DFT results

| formula | symmetry | case | functional | remark | highest Γ-point phonon frequency [cm-1] | experiment |
|---|---|---|---|---|---|---|
| copper bromide (CuBr) | Pa-3 | at 4 GPa | GFN1-xTB (tight binding) | without LO-TO splitting | 221 | CuBr (F-43m) at ambient pressure: highest zone-centre phonon = 138 cm⁻¹ (single crystal, 80 K, Raman) |
| PdFe intermetallic | Pm-3m | on the lattice of CoFe | GGA-PBEsol | without LO-TO splitting | 279 | - |
| CuGaHfTiO6 | R3 | - | SevenNet-l3i5 (machine-learned potential) | without LO-TO splitting | 642 | - |
| HfBrCl | P4/nmm | - | PET-OMat-S (machine-learned potential) | without LO-TO splitting | 242 | - |
| 1T-PtSe<sub>2</sub> | P-3m1 | - | rev-vdW-DF2 | without LO-TO splitting | 213 | - |
| tungsten nickel silicide (WNiSi<sub>4</sub>) | C2/m | - | PET-OMat-S (machine-learned potential) | without LO-TO splitting | 398 | - |
| PtSSe | - | two-dimensional structure, -0.8% biaxial strain in its plane | SevenNet-0 (machine-learned potential) | without LO-TO splitting | 270 | - |
| B2 WMo | - | - | GGA-PBE | without LO-TO splitting | 182 | - |